tetragonal pentamolybdenum trisilicide in I4/mcm, #140, uniaxially strained by +0.75% along [110]
functional: PET-OMat-S (machine-learned potential)
cell volume per atom: 14.4 Å^3/atom
lab value: unstrained Mo5Si3 (I4/mcm): volume 14.17 Å³/atom (diffraction)

Ta3Ni in Pm-3n
functional: AM05
cell volume per atom: 15.9 Å^3/atom

Al2MnTa in P4/mmm, #123
functional: PET-OMat-S (machine-learned potential)
cell volume per atom: 15.0 Å^3/atom

V2Pt3 in Immm, +1.5% biaxial strain in the (100) plane
functional: r2SCAN meta-GGA
cell volume per atom: 14.7 Å^3/atom

Ba3Cu2O5 in Immm, #71
functional: DFT (PBEsol)
cell volume per atom: 16.0 Å^3/atom

Cr2Ta5V in I4/mmm, #139, biaxial ε_∥ = +1.5%, (110) plane
functional: MACE-MPA-0 (machine-learned potential)
cell volume per atom: 16.3 Å^3/atom

molybdenum mononitride in P6_3/mmc, #194
functional: r2SCAN meta-GGA
cell volume per atom: 10.0 Å^3/atom
lab value: MoN (P63mc): volume 10.01 Å³/atom (diffraction)

Co4Hf3Ir4Rh in P2/m, #10
functional: PET-OMat-S (machine-learned potential)
cell volume per atom: 14.4 Å^3/atom

CCr2N in Pmmn, #59
functional: OFR2
cell volume per atom: 8.1 Å^3/atom

AsCuO4 in C2/m, #12
functional: r²SCAN+D3(BJ)
cell volume per atom: 10.5 Å^3/atom

Fe2NiZr3 in I4/mmm, #139
functional: HSE06 hybrid DFT
remark: doubtful
cell volume per atom: 17.2 Å^3/atom

Al3As4In in Amm2, #38
functional: GFN1-xTB (tight binding)
cell volume per atom: 22.1 Å^3/atom

NbO3Pb in Pm-3m, #221
functional: DFT (PBEsol)
cell volume per atom: 13.2 Å^3/atom

Al2NiPt in Fm-3m, #225
functional: r2SCAN meta-GGA
cell volume per atom: 13.1 Å^3/atom

Ga2In4SSe5 in P3m1, #156, uniaxially strained by -2.4% along [1-100]
functional: rev-vdW-DF2
cell volume per atom: 27.3 Å^3/atom

Fe14MnSi in Cmmm, #65, uniaxially strained by +0.75% along [100]
functional: DFT (PBEsol)
cell volume per atom: 10.8 Å^3/atom